Simulation summary

crystal & symmetry & case & functional & remark & result & experiment \\
\hline
V5Ge3 & P63/mcm & - & r2SCAN & - & bulk modulus 124 GPa & - \\
wurtzite-stannite Cu$_{2}$MnSiS$_{4}$ & - & - & Boltzmann equation in r²SCAN & without scattering by spins & ratio of the best direction's lattice thermal conductivity to the worst's at 300 K by the Boltzmann equation in r2SCAN 1.25; lattice thermal conductivity in its worst direction at 300 K by the Boltzmann equation in r2SCAN 4.03 W/(m K); mean lattice thermal conductivity in r2SCAN at 300 K 4.54 W/(m K) & - \\
Nb$_{10}$C$_{7}$ & C2/m & (130)-oriented surface & r2SCAN & - & surface energy 2.7 J/m² & - \\
Li$_{2}$CdTiO$_{4}$ & I$\bar{4}$2m & - & r²SCANh & - & volume 12 Å³ per atom & - \\
MgCdZn$_{2}$Te$_{4}$ & I$\bar{4}$ & - & r2SCAN & - & electronic permittivity by r2SCAN 6.91 & - \\
GeSiTe$_{3}$ & R3 & - & rev-vdW-DF2 & - & calculated band gap 0.7 eV & - \\
Sn$_6$Fe$_6$Tb & Cmcm, orthorhombic & - & r2SCAN & - & volume 18 Å³ per atom & volume = 17.22 Å³/atom (diffraction) \\
Ca$_{2}$LaZn & Cmcm & gap: HSE06 & r²SCAN+rVV10, with independent particles & - & thickness for an optical density of 3 at 193 nm 78 nm; film's refractive index n at 193 nm 1.13; film's extinction coefficient k at 193 nm 1.43 & - \\